Simulation summary

DFT-PBE predicts that CaWO4 (space group I41/amd) has a static εr of 8.9. In the lab, CaWO4 (I41/a) shows a static permittivity of 10.7 (powder, microwave permittivity measurement). DFT-PBEsol gives tetragonal ordered ZnTe0.5S0.5 (space group P-4m2) (remark: doubtful) a static εr of 11.0. DFT-PBEsol gives ferroelectric LiTaO3 a static εr of 40.6. Experiment gives it a static permittivity of 47 (LiNbO3 type, single crystal, at 1 kHz). DFT-PBE gives double perovskite Sr2LiReO6 (space group Fm-3m) a static εr of 39.3. DFT-PBE gives orthorhombic Ca2SnO4 (space group Pbam) a static εr of 13.2. DFT (LDA) gives Zn4Se3S (space group P-43m) a static εr of 9.8. DFT-PBEsol predicts that orthorhombic ordered Sn0.5Si0.5O2 (space group C2221) has a static εr of 5.5. DFT-PBEsol gives monoclinic ordered Na0.75Li0.25AlO2 (space group C2) a static εr of 6.8. DFT-PBE predicts that elpasolite K2LiAlF6 (space group Fm-3m) has a static εr of 8.9. PBE+D3(BJ) gives rhombohedral AsPI6 (space group R3) a static εr of 19.8. DFT-PBEsol predicts that Zn4Te3S (space group P-43m) (remark: doubtful) has a static εr of 11.4. DFT-PBE gives rhombohedral ordered Al0.75In0.25Sb0.25As0.75 (space group R3m) (remark: doubtful) a static εr of 14.8. DFT-PBEsol gives GeSiN2O (space group P21) a static εr of 6.8. DFT-PBEsol predicts that tetragonal SrCdF4 (space group P4/mmm) has a static εr of 8.1. DFT-r2SCAN predicts that BiOBr (space group Pnma) has a static εr of 25.1. DFT-PBE predicts that ZnAlInSe4 (space group I-4) has a static εr of 10.5. DFT-PBEsol predicts that tetragonal ordered ThSi0.5Ge0.5O4 (space group I-4m2) has a static εr of 13.9. PBEsol+D3(BJ)-ATM predicts that CuAu-ordered Al0.5Ga0.5N (space group P-4m2) has a static εr of 9.2. DFT-PBEsol predicts that orthorhombic SnMoO5 (space group Pmc21) has a static εr of 9.3. DFT-PBE gives trigonal PbAs2O6 (space group P-31m) a static εr of 19.4. DFT (LDA) gives orthorhombic ordered ZrSn0.5Ge0.5O4 (space group Immm) a static εr of 20.1. DFT-PBE predicts that trigonal Al5GaN6 (space group P31m) has a static εr of 9.0. DFT-PBEsol gives AlTaO4 (space group Cmmm) a static εr of 39.9. DFT-PBEsol gives ScInAl2O6 (space group R3) a static εr of 14.2. DFT-PBEsol gives trigonal PbSi3C4 (space group P3m1) (remark: doubtful) a static εr of 12.8. DFT-PBEsol gives rhombohedral ordered Mg0.4Zn0.6O (space group R3m) (remark: doubtful) a static εr of 8.1. DFT-PBEsol gives icosahedral boron arsenide (B6As) a static εr of 8.2. DFT-PBEsol gives orthorhombic ordered Sc0.5Al0.5N (space group Pmm2) (remark: doubtful) a static εr of 48.6. DFT-PBE predicts that cubic Li4Na3AgS4 (space group P-43m) has a static εr of 10.2. DFT-PBE gives orthorhombic Al3As2P (space group Cmc21) a static εr of 11.2. DFT-PBEsol predicts that monoclinic InAlSe3 (space group Cc) (remark: doubtful) has a static εr of 11.3. DFT-PBE gives Hf2ZrTiO8 (space group C222) a static εr of 23.6.